First-principles data

Calculations on Fr₂RbBiF₆ (Fm3̄m, cubic) with r²SCAN yield a me* of 1.00 m₀. With MACE-MPA-0 (machine-learned potential), we obtain for SnTaSbO₆ (C2, monoclinic) a compression modulus of 97 GPa. With SG4, we obtain for magnesium silicide (Mg₂Si) (Fm3̄m, cubic) (at 6 gigapascals) (remark: without LO-TO splitting) an ω_max(Γ) of 332 cm⁻¹. Experiment gives Mg2Si (Fm-3m) at ambient pressure a highest zone-centre phonon of 266.9 cm⁻¹ (300 K, infrared-active TO mode). Calculations on Li₂TaBiO₆ (R3, rhombohedral) ((0001) in-plane biaxial strain of +0.5%) with r²SCAN yield a static dielectric constant ε0 of 29.4.